Simulation summary

* Cr₂SbAsO₆ (space group R3), transition: Curie: r2SCAN+rVV10 fit to orders Curie–Weiss temperature ΘCW from exchange parameters fitted to magnetic orderings -457 K, magnon bandwidth from energy mapping 72 meV
* LaPd₂Al₃ (space group P6/mmm): PBEsol calculated band gap 0.0 eV [experiment: band gap 0 eV (a metal, no gap)]
* NiVO3 (space group I4mm): r2SCAN volume per atom 14 Å3/atom
* Rb2CoPdF6 (space group Fm-3m): r2SCAN+U net spin moment 0.1 μB per atom
* Zr₂Be₄H₃ (space group P6̄m2): PBE net spin moment 0.0 μB per atom
* In2GaAlN4 (space group I-4): r2SCANh net spin moment 0.0 μB per atom
* SnCl2F2 (space group Cmce): HSE06 calculated band gap 3.9 eV
* CaTh₂I₆ (space group C2/m): HSE06 calculated smallest direct gap 0.85 eV
* MgTiPt₂As₂ (space group I4̄2d): r2SCAN mass density 9.36 g/cm^3, cohesive energy 4.78 eV per atom, Fermi-level density of states 0.02 per eV per atom
* SrGeOSe₂ (space group P2₁2₁2₁): r2SCAN net spin moment 0.0 μB per atom
* VBr₂Cl (space group C2/m): r2SCAN+U+rVV10 volume per atom 26 Å3/atom
* AlB3O6 (space group P21/c): r2SCAN+rVV10 volume per atom 9 Å3/atom
* MnAuF₅ (space group P1̄): r2SCAN+U mass density 5.58 g/cm^3, Fermi-level density of states 0.141 per eV per atom
* titanium dichloride (space group C2/c): r2SCAN+U+rVV10 volume per atom 23 Å3/atom
* NbNiGa (space group F-43m): PBE net spin moment 0.0 μB per atom
* AgCl (space group R3m): HSE06 calculated smallest direct gap 0.69 eV [experiment: AgCl (phase not stated): smallest direct gap 5.46 eV (4.2 K, exciton peak plus binding energy, optical absorption)]
* Sc₂PtB (space group R3̄m): r2SCAN net spin moment 0.0 μB per atom
* BeH2 (space group P3221): HSE06 calculated smallest direct gap 7.54 eV, mass density 0.80 g/cm^3 [experiment: BeH2 (amorphous): density 0.65 g/cm³ (298 K)]
* NaAgAl2Se4 (space group I-4): r2SCAN+rVV10 mass density 4.14 g/cm^3, E_compound − E_competing phases 16 meV atom⁻¹, cohesive energy 3.77 eV per atom
* Si2BON3 (space group R-3c): r2SCAN calculated band gap 5.0 eV
* Cs₄Al₆O₁₁ (space group C2/m): r2SCAN heat of formation -2.9 eV per atom
* CsZnAsSe4 (space group I-4): r2SCAN mass density 4.14 g/cm^3, cohesive energy 2.74 eV per atom
* AuCrO₂ (space group R3̄m): r2SCAN+U maximum atomic magnetic moment μ_max 2.48 Bohr magnetons, saturation magnetization 0.00 T, FM stabilisation energy against the most favourable competing order -4 meV per magnetic atom
* IrF3 (space group R-3c): PBE volume per atom 13 Å3/atom [experiment: volume 12.13 Å³/atom (diffraction)]